crystal & space group & functional & electrical resistivity at 300 K [uOhm cm] & experiment \\
\hline
CaGaN & P4/nmm & DFT-r2SCAN & 14.1 & - \\
intermetallic GaAl₂ & R-3m, No. 166 & DFT-r2SCAN & 5.5 & - \\
intermetallic KCa₂Cu₂ & P-6m2, No. 187 & DFT-PBEsol & 6.9 & - \\
Zr₆CoSb₂ (zirconium cobalt antimonide) & P-62m, No. 189 & DFT-PBEsol & 49.4 & - \\
NaPdH (sodium palladium hydride) & P-6m2, No. 187 & DFT-PBEsol & 8.9 & - \\
intermetallic Pt₂Ga & Fm-3m, No. 225 & DFT-r2SCAN & 4.0 & - \\
beta-brass (CuZn) & Pm-3m & DFT-r2SCAN & 3.9 & resistivity = 4 μΩ cm (β, 298 K, ordered, approximate, read from composition curve) \\
ThCr2Si2-type As₂BaRu₂ & I4/mmm, No. 139 & DFT-PBEsol & 26.2 & resistivity = 170 μΩ cm (polycrystal, 310 K, DC four-probe) \\
CrB-type GeSr & - & DFT-r2SCAN & 36.5 & - \\
Ba₃Ge₂C₆H₃ & R3m, No. 160 & DFT-r2SCAN & 17.8 & - \\
CS₃Sc₄ & Cmmm, No. 65 & DFT-r2SCAN & 26.6 & - \\
YThSb₂ (yttrium thorium antimonide) & R-3m, No. 166 & DFT-r2SCAN & 20.4 & - \\
BaNi₂P₂ (barium nickel phosphide) & I4/mmm, No. 139 & DFT-r2SCAN & 33.3 & - \\
intermetallic AcAgBi₂ & P4/nmm, No. 129 & DFT-r2SCAN & 38.5 & - \\
AsSiTi & P4/nmm, No. 129 & DFT-r2SCAN & 22.3 & - \\
MgPdAs (magnesium palladium arsenide) & F-43m, No. 216 & DFT-PBEsol & 20.2 & - \\